Simulation summary

AuSb in P63/mmc by DFT-r2SCAN → transport spin polarization (negative if minority spins dominate) 0.00 %, min. plasma freq. over all directions 7.78 eV, highest Drude plasma frequency along any direction 8.41 eV, ρλ product 9.6 10⁻¹⁶ Ω m², minimum ρλ over the transport axes 8.6 10⁻¹⁶ Ω m², resistivity times electron mean free path along the axis where the product is largest 10.2 10⁻¹⁶ Ω m²
Sr3Ga2O6 in #139 by DFT-r2SCAN → cell volume per atom 14 Å³/atom
ScTi2N3 in Immm by DFT-r2SCAN → electrical resistivity of a square nanowire 8 nm wide at room temperature (r2SCAN, with any SOC correction) 25.2 uOhm cm, τ_Drude (300 K, r2SCAN, SOC-corrected where applicable) 7.0 fs, phonon-limited resistivity at 77 K from the Ziman formula (r2SCAN, including any spin-orbit correction) 1.26 uOhm cm, plasma frequency (r2SCAN, with any SOC correction) 6.08 eV, phonon-limited temperature coefficient of resistivity α (300 K) 0.454 % per K, r2SCAN electrical resistivity anisotropy ratio (max/min, including any SOC correction) 1.31
barium tritelluride in #113 by DFT-HSE06 → calculated minimum direct band gap 1.60 eV
RbOs2O6 β-pyrochlore by DFT-PBEsol → magnetization M 0.0 μ_B/atom
Gd2S3-type scandia in #62 by DFT-r2SCAN → κ_lat along the a axis at room temperature from the phonon Boltzmann equation in r2SCAN 3.67 W/(m K), κL along b at room temperature (r2SCAN, phonon BTE) 6.40 W/(m K), lattice thermal conductivity along the c axis at room temperature (BTE, r2SCAN) 2.36 W/(m K), Λ50 at room temperature (phonon BTE, r2SCAN) 3.3 nm, isotopically pure average lattice thermal conductivity at room temperature (r2SCAN, BTE) 4.15 W/(m K), four-phonon scattering fraction for heat-carrying modes at room temperature from the Boltzmann transport equation with r2SCAN 16.0 % [measured: Sc2O3 (Ia-3): thermal conductivity = 18 W/(m K) (295 K), thermal conductivity = 17 W/(m K) (polycrystal, 300 K)]
Tl2BeSnTe4 in #121 by AMSET (on r²SCAN's bands) → μe in the photodiode 25.2 cm²/Vs, μp in the photodiode 18.9 cm²/Vs
Ho2Ni12Ge7 in P-6 by DFT-r2SCAN → density 9.10 g/cc, energy above the convex hull of competing phases 9 meV atom⁻¹, density of states at the Fermi level 0.44 per eV per atom